Task: estimate the PBEsol result for Na2CuBr4 (space group Cmmm).
Answer: enthalpy of formation -1.09 eV/atom

Task: estimate the vdW-DF-C09 result for CaPb2Nb3O9 (space group P-3m1, #164).
Answer: near-Fermi-level density of states (DOS, window half-width ≈ 0.4 eV) 0.346 states/eV per atom

Q: What does HSE06+D3 give for LaZnGeI (space group R-3m) (+1.2% biaxial strain in the (0001) plane)?
A: The computed E_gap is 1.08 eV.

Q: What does LDA (VWN) give for SnReS2Se2 (space group P-3m1)?
A: The near-Fermi-level density of states (DOS, window half-width ≈ 0.2 eV) is 0.623 states/eV per atom, the spin polarisation of the electronic states near the Fermi level is 44.72 % and the highest spin moment of any atom is 0.638 μ_B.

When VBO3 (R-3c) is measured, the saturation moment per atom is 0.362 μB (single crystal, static magnetisation).
Q: What does TPSS give for vanadium(III) borate (VBO3) (space group R-3, #148) (remark: not the ground state)?
A: The net spin moment is 0.00 μB/atom.

Q: What does TM give for CrP2Se6 (space group R3)?
A: The net spin moment is 0.22 μB/atom.

As measured, Sc2O3 (Ia-3) has a volume of 11.92 Å³/atom (diffraction).
Q: What does HSE06 give for Sc2O3 (space group R-3c)?
A: The V/N is 11.6 A^3/atom.

Task: estimate the PET-OMat-S (machine-learned potential) result for FeIn2 (space group Fddd, #70) (remark: not the ground state; doubtful: it relaxed to a cell whose proportions differ from the given one's by over 8%).
Answer: minimum optical phonon frequency ω_min at the Γ point (imaginary modes negative) -59.30 cm-1

Q: What does HSE06+D3 give for WMo2Se6 (space group P-6m2, #187) ((0001) in-plane biaxial strain of +3%, no out-of-plane cell relaxation)?
A: The electron effective mass m* is 0.56 m_e.

Q: What does SevenNet-0 (machine-learned potential) give for CrTiNbN3 (space group P3m1, #156)?
A: The elastic stiffness constant C44 is 66.19 GPa, the isotropic Poisson ratio (VRH) is 0.363, the polycrystalline longitudinal sound velocity is 5.923 km s⁻¹, the shear sound speed (polycrystalline) is 2.747 km s⁻¹ and the Debye temperature from elastic constants is 429.2 K.

Q: What does PBEsol give for ScAl3N4 (space group Amm2, #38) (atomic ordering with C2 symmetry)?
A: The V/N is 11.4 A^3/atom.

Task: estimate the HSE06 result for Ni8Zn (space group I4/mmm, #139) (+2% [110] uniaxial strain).
Answer: computed E_gap 0.00 eV

Task: estimate the HSE06 result for Ag4TeSe5 (space group I4/m, #87) (remark: doubtful: it includes the strain energy of another functional's geometry).
Answer: enthalpy of formation -0.03 eV/atom

Q: What does LDA give for Ti2ZrSe4Te2 (space group P-3m1) (remark: doubtful: it includes the strain energy of another functional's geometry)?
A: The enthalpy of formation is -1.10 eV/atom.

Measurements on UAs (Fm-3m) find a bulk modulus of 90 GPa.
Task: estimate the LDA result for uranium monoarsenide (UAs) (space group P63/mmc, #194) (optimized from the NiAs prototype).
Answer: bulk modulus B 93 GPa

Task: estimate the r2SCAN+D3(BJ) result for CClN (space group Pmmn, #59) (at p = 1.5 GPa).
Answer: minimum optical phonon frequency ω_min at the Γ point (imaginary modes negative) 84.70 cm-1

Task: estimate the HSE06 result for CrSbS2 (space group C2/m).
Answer: net spin moment 0.00 μB/atom

When ZnSe (zincblende, F-43m) is measured, the band gap is 2.67 eV.
Task: estimate the LDA result for zinc monoselenide (ZnSe) (space group R3m, #160).
Answer: computed E_gap 1.28 eV

Task: estimate the SevenNet-l3i5 (machine-learned potential) result for Ca3HfTiO7 (space group I4mm, #107).
Answer: minimum optical phonon frequency ω_min at the Γ point (imaginary modes negative) -155.7 cm-1

Q: What does HSE06 give for InAl4NP4 (space group R3m, #160)?
A: The computed lowest direct bandgap is 0.499 eV.

Task: estimate the r2SCAN+D3(BJ) result for C10H11NTe (space group P-1, #2).
Answer: distance from carbon to the furthest atom in its first coordination sphere 1.414 Å

Q: What does PBEsol give for CoCu (space group P3m1, #156)?
A: The V/N is 10.9 A^3/atom.

Q: What does PET-OMat-S (machine-learned potential) give for CeLi2In (space group P4/mmm) (remark: doubtful: it relaxed to a cell whose proportions differ from the given one's by over 8%)?
A: The Voigt–Reuss–Hill shear modulus is 23.13 GPa, the Young's modulus E in the Hill approximation is 52.47 GPa, the elastic stiffness constant C11 is 54.46 GPa, the elastic stiffness constant C12 is 7.15 GPa, the elastic stiffness constant C13 is 14.47 GPa and the elastic stiffness constant C33 is 35.80 GPa.

Task: estimate the HSE06+D3(BJ) result for ScAl2B5N8 (space group P3m1, #156).
Answer: V/N 10.3 A^3/atom